DFT results

- Mn3SSe2 (C2/m), +4.5% biaxial strain in the (010) plane: PBEsol maximum local spin moment 4.140 μB, energy relative to the unstrained structure 28.78 meV atom⁻¹, mean in-plane normal stress in the tension-positive convention 5.661 GPa
- ZrCr₃N₄ (Cmmm, orthorhombic): PBEsol maximum local spin moment 2.478 μB
- hexagonal perovskite RbNiCl₃, -3% biaxial strain in the (0001) plane: WC maximum local spin moment 1.441 μB; vs experimental value: unstrained RbNiCl3 (P63/mmc): ordered moment 1.3 μB (for Ni, neutron diffraction)
- YMoFe₁₁ (Imm2, orthorhombic): PBE maximum local spin moment 2.450 μB; vs experimental value: YMoFe11 (alloy, I4/mmm): ordered moment 1.9 μB (for Fe, 6 K, neutron powder diffraction)